At the GW (G₀W₀@PBEsol) level, trigonal CaMg₂Bi₂ [P3̄m1, No. 164] (+1% axial strain in the [11̄00] direction) shows a calculated Eg^dir of 0.970 eV.
According to LDA, orthorhombic CuBiSCl₂ [Cmcm, No. 63] has a calculated Eg^dir of 0.489 eV. When it is measured, the band gap is 1.25 eV (orthorhombic Cmcm, powder, UV-vis-NIR diffuse reflectance).
At the GW (G₀W₀@PBE) level, tetragonal SrMg₂N₂ [P4mm, No. 99] (under uniaxial strain of -1.5% in the [100] direction, other dimensions fixed) shows a calculated Eg^dir of 2.182 eV.
At the MS2 level, cubic perovskite KMgF₃ ((110) plane strained biaxially by +0.5%) shows a calculated Eg^dir of 7.722 eV.
According to TPSS, cubic NaH [Fm3̄m, No. 225] (-1.2% axial strain in the [001] direction) has a calculated Eg^dir of 5.106 eV.
According to rSCAN, LaLuO3 [P21/m] (-1.2% biaxial strain in the (100) plane) has a calculated Eg^dir of 4.585 eV. Experiment gives unstrained LaLuO3 (perovskite, Pnma) an optical gap of 5.6 eV.
According to PBEsol, trigonal AlBN₂ [P3m1, No. 156] ((0001)-plane biaxial strain: -2.4%, cell clamped out of plane) has a calculated Eg^dir of 5.138 eV.
According to GW (G₀W₀@PBE), orthorhombic Be₃ZnO₄ [Amm2, No. 38] has a calculated Eg^dir of 5.911 eV.
According to GW (G₀W₀@PBE), trigonal HfSSe [P3m1, No. 156] ((0001) plane strained biaxially by -1%) has a calculated Eg^dir of 2.244 eV.
According to HSE06, orthorhombic NbSe₂F [Amm2, No. 38] has a calculated Eg^dir of 0.194 eV.
According to PBE+D3(BJ), SiGe5N8 [Pm] (-1% biaxial strain in the (010) plane) has a calculated Eg^dir of 2.739 eV.
At the PBE level, tetragonal GeSi₃O₈ [P4̄, No. 81] ((001) plane strained biaxially by +1.5%) shows a calculated Eg^dir of 5.270 eV.
According to HSE06@PBE, HgZn3Te4 [Amm2] has a calculated Eg^dir of 1.435 eV.
At the PBE0@PBE level, orthorhombic GeZrO₄ [Cmmm, No. 65] (+1% axial strain in the [010] direction) shows a calculated Eg^dir of 3.977 eV.
According to PBEsol, trigonal BaSrMg₄Bi₄ [P3̄m1, No. 164] (+1.2% axial strain in the [11̄00] direction) has a calculated Eg^dir of 0.347 eV.
According to HSE06@PBE, NaNbO3 [R3m] has a calculated Eg^dir of 5.280 eV. In experiments on NaNbO3 (Pbcm), the smallest direct gap is 4.45 eV (295 K, spectroscopic ellipsometry).
According to PW91, orthorhombic CdMgZn₂Te₄ [Pmm2, No. 25] (under uniaxial strain of +4.5% in the [010] direction, other dimensions fixed) has a calculated Eg^dir of 0.824 eV.
According to B3PW91, monoclinic SnSi₃CGe₃ [Cm, No. 8] ((001) plane strained biaxially by -1.5%) has a calculated Eg^dir of 0.962 eV.
According to r²SCAN, rutile SnO2 [P42/mnm] (-2% biaxial strain in the (110) plane) has a calculated Eg^dir of 2.181 eV. In experiments on SnO2 (P42/mnm), the band gap is 3.6 eV (n-type).
At the HSE06@PBE level, MgZn3Se4 [P3m1] shows a calculated Eg^dir of 2.289 eV.
At the HSE06@PBE level, CuPt-ordered Ga₂PAs ((112̄0)-plane biaxial strain: +1.5%, cell clamped out of plane) shows a calculated Eg^dir of 1.512 eV. Experimentally, GaP0.5As0.5 (alloy, F-43m) has a smallest direct gap of 2.04 eV (polycrystal, 1e+17 carriers per cm³, 300 K, electroreflectance).
According to WC, orthorhombic AlGa₂N₃ [Cmc2₁, No. 36] (under uniaxial strain of +3.6% in the [010] direction, other dimensions fixed) has a calculated Eg^dir of 2.315 eV. When AlGa2N3 (alloy, P63mc) is measured, the band gap is 4.09 eV (film, photoluminescence peak).
According to LDA (VWN), rhombohedral CdHfCl₆ [R3̄m, No. 166] has a calculated Eg^dir of 3.557 eV.
According to PBEsol, monoclinic SnWO₅ [Pm, No. 6] (-2.4% axial strain in the [001] direction) has a calculated Eg^dir of 0.980 eV.